First-principles data

formula; symmetry; method; cell volume per atom [Å3/atom]; observed
tetragonal MgZr5; P4/mmm; r²SCAN; 23.2; -
orthorhombic Al2O12P3Tl3; Pnma; r²SCAN; 14.2; -
monoclinic Nb4O15Sr3Ti; Pc; r²SCAN; 13.4; -
orthorhombic C7H18N2; Cmc2_1; r²SCAN+rVV10; 7.2; -
monoclinic Be2Li2O3; C2/c; r²SCAN; 7.2; -
orthorhombic Au3Y2Zn9; Cmcm; r²SCAN; 16.9; -
tetragonal CrIr2Mg; P4/mmm; r²SCAN; 14.2; -
Li4Y5Tl4; I4/m; r²SCAN; 25.2; -
monoclinic NpRb3Se6Sr2; C2/m; r²SCAN+rVV10; 32.8; -
Hf6FeZn2; P-62m; r²SCAN; 19.1; -
monoclinic Na2NiV2O4F6·2H2O; P2_1/c; r²SCAN+U; 10.4; -
rhombohedral Cu4P10Pb; R3m; r²SCAN; 18.6; -
tetragonal ErMoO6Pa; P4_2nm; r²SCAN; 13.7; -
orthorhombic Al2MgSrZn; Imm2; r²SCAN; 22.8; -
hexagonal BiTeBr (bismuth tellurium bromide); P6_3mc; r²SCAN+rVV10; 35.1; -
UNi5Ge3; Pnma; r²SCAN; 13.8; volume 14.04 Å³/atom (diffraction)
hexagonal PtScSn; P-62m; r²SCAN; 19.5; PtScSn (P-62c): volume 19.13 Å³/atom (diffraction)
monoclinic Mn10N8Ni; C2/m; r²SCAN; 10.0; -
orthorhombic Fe3PdPt2; Imma; r²SCAN; 13.8; -
orthorhombic BGaMo; Cmcm; r²SCAN; 11.6; -
La2Co2Si; R-3m; r²SCAN+rVV10; 22.5; -
tetragonal BeGeS4Tl2; I-4; r²SCAN; 23.4; -
orthorhombic MnTe3Th; Cmcm; r²SCAN+rVV10; 29.4; -
monoclinic B2Ir2Ni3; C2/m; r²SCAN; 10.2; -